Calculated properties

| Compound | Space group | Theory | Result | experiment |
|---|---|---|---|---|
| CSiO4 | F-43m | GGA-PBEsol | E_form -1.7 eV per atom | - |
| PdSr2O3 | Immm | GGA-PBEsol | cell volume per atom 15 Å^3/atom | volume = 15.10 Å³/atom (diffraction) |